1. alpha-Bi2O5Se [Aem2]: PBE atomic volume 17.0 Å³ per atom; vs measured: volume 15.91 Å³/atom (293 K, diffraction)
2. D022 VAl3 [I4/mmm]: PBE0 atomic volume 14.3 Å³ per atom
3. Cd3As2 [I4_1/acd]: revTPSS length of lattice vector a 12.668 Å, c-axis lattice parameter 25.429 Å; vs measured: a = 12.67, c = 25.48 Å (α, body-centered tetragonal, single crystal, X-ray Weissenberg photographs)
4. RbClO3 [R3m]: LAK (remark: without LO-TO splitting) maximum zone-center phonon frequency (no LO-TO splitting) 938 cm^-1
5. Hg3Tl2S4 [C2/c]: PBE0 calculated minimum direct band gap 3.29 eV
6. NbI5 [P-1]: BEEF-vdW length of lattice vector a 7.532 Å, length of lattice vector b 8.155 Å, c-axis lattice parameter 10.959 Å, angle between the b and c axes 109.62 degrees, unit-cell angle β 91.40 degrees, lattice angle γ 115.74 degrees; vs measured: a = 7.591, b = 10.322, c = 6.977 Å (X-ray diffraction, on the paper's own axes)
7. AuCu3-type Pt3Lu: BLYP net magnetic moment μ 0.00 μ_B/atom
8. orthorhombic SiSe2 [Ibam], on the r2SCAN+rVV10 structure: an optimally tuned hybrid with spin-orbit coupling calculated E_g 3.43 eV; vs measured: SiSe2 (phase not stated): band gap 2.4 eV